Computed values

Ti<sub>2</sub>CuAg<sub>3</sub> [#187], biaxially strained by -1.5% in the (11-20) plane by r2SCAN -> density of states within about 0.2 eV of the Fermi energy 0.685 states/eV per atom, elastic strain energy 5.497 meV atom⁻¹, direction-averaged in-plane stress σ<sub>ip</sub> (positive for tension) -3.769 GPa
TlCoF<sub>6</sub> [#148] by rMS-RPBEl -> net magnetization 0.50 Bohr magnetons per atom
LaBN<sub>2</sub> [#166], biaxially strained by -0.75% in the (10-10) plane by M08-HX -> theoretical VBM–CBM gap 5.42 eV
La<sub>2</sub>AuAg<sub>3</sub> [#25] by r²SCAN+SOC -> density of states within about 0.4 eV of the Fermi energy 0.698 states/eV per atom
CaLuZn [#107] by rMS-RPBEl -> density of states within about 0.2 eV of the Fermi energy 0.802 states/eV per atom, Fermi velocity averaged over the Fermi surface 3.421 10⁵ m/s
CsAuHgTe<sub>2</sub> [#67] by optB88-vdW -> formation energy from the elements -0.51 eV/atom
SiGe<sub>3</sub>N<sub>4</sub>O<sub>2</sub> [#1] by r2SCAN -> mean electronic dielectric constant ε<sub>∞</sub> 3.655, mean long-wavelength refractive index 1.912
NaTlAg2Te2 [P-3m1] by WC -> mean atomic volume 27.0 Å³/atom
zinc telluride (ZnTe), +2.4% axial strain along [001] at fixed cross-section by PET-OMat-S (machine-learned potential) -> elastic strain energy 2.985 meV atom⁻¹, applied uniaxial stress (σ > 0 for tension) 1.330 GPa
Cd<sub>2</sub>ZnTe<sub>3</sub> [#156] by HSE06 -> theoretical lowest direct bandgap 1.573 eV
zinc(II) sulfide (ZnS) [#156], biaxially strained by -1.5% in the (10-10) plane by r2SCAN -> elastic strain energy 3.939 meV atom⁻¹, direction-averaged in-plane stress σ<sub>ip</sub> (positive for tension) -2.168 GPa
BaAgSn [P-6m2] by r2SCAN -> formation energy from the elements -0.54 eV/atom
cesium sodium iron chloride double perovskite, under +0.75% shear between [001] and [110] by r2SCAN (remark: without LO-TO splitting) -> highest Γ-point phonon frequency 287 cm⁻¹ [expt.: unstrained Cs2NaFeCl6 (Fm-3m): highest zone-centre phonon = 299.7 cm⁻¹ (single crystal, 110 K, polarised Raman scattering)]
LuBiO<sub>2</sub>I<sub>2</sub> [#99] by SevenNet-l3i5+D3(BJ) (machine-learned potential) -> formation energy from the elements -2.06 eV/atom
Ga2O3 [R3m] by B1WC -> theoretical lowest direct bandgap 3.421 eV [expt.: Ga2O3 (β, C2/m): smallest direct gap = 4.9 eV (ARPES)]
sodium metaborate (NaBO<sub>2</sub>) [#36] by HSE06 -> mean atomic volume 13.2 Å³/atom [expt.: NaBO2 (R-3c): volume = 11.08 Å³/atom (diffraction)]